compound; measured; theory; cell volume per atom [A^3/atom]
O'3-NaNiO2; volume 9.98 Å³/atom (diffraction); SevenNet-l3i5 (machine-learned potential); 10